First-principles data

We ran r²SCAN on Nb6Si2O11 in P-3m1 and found that its density is 6.05 g/cm³ and its cohesive energy is 6.73 eV/atom.
We ran HSE06+D3 on Na2BiO2Cl in P2/c and found that its volume is 17.8 Å³ per atom.
We ran r²SCAN on ordered IrSeI0.5Br0.5 in Pmc2_1 and found that its energy of formation is -0.28 eV per atom.
When CaSO4 in I4_1/amd is calculated with the Bethe-Salpeter equation (on r2SCAN's bands), the binding energy of the lowest singlet exciton by the Bethe-Salpeter equation is 1.169 eV, the height of the first bright exciton above the lowest singlet is 245 meV, the total oscillator strength of the first bright exciton is 2.86 per nm³ and the best-polarised oscillator strength of the first bright exciton is 4.3 per nm³.
We ran PBE on YCuSn in F-43m and found that its energy of formation is -0.62 eV per atom.
We ran HSE06 on RhAsO4 in I41md and found that its calculated least direct gap is 1.81 eV.
When Mn3Fe2Si3 in P63/mcm is calculated with PBE, the net moment is 0.00 μB per atom.
We ran r²SCAN on Ti4SnC2S in P-6m2 and found that its volume is 13.7 Å³ per atom.
When Cu2S3 in P-1 is calculated with PBE, the net moment is 0.00 μB per atom.
When RbLaHf2O6 in R3 is calculated with HSEsol, the energy of formation is -3.39 eV per atom.
We ran PBE on Mn6Co7 in R-3m and found that its volume is 12.0 Å³ per atom.
When ordered TlIn0.5Ga0.5Se2 in I-42m is calculated with r2SCAN+rVV10, the volume is 26.9 Å³ per atom.
We ran PBE force theorem on MnCo4P in Cmcm (transition: Curie) and found that its Curie-Weiss temperature by the force theorem is 1053 K, its magnon bandwidth by the force theorem is 644 meV and its spin-wave stiffness by the force theorem is 457 meV Å².
When MnV3O6 in P1 is calculated with r2SCAN+U, the calculated least direct gap is 0.70 eV.
When BaCaCu in Cmcm is calculated with r²SCAN, the density is 3.65 g/cm³ and the cohesive energy is 2.71 eV/atom.
When ordered BiI0.5Br0.5 in C2/m is calculated with HSE06 with spin-orbit coupling, the calculated band gap is 0.00 eV. In experiments on BiI0.5Br0.5 (alloy, C2/m), the band gap is 0.1 eV (77 K, laser ARPES on cleaved).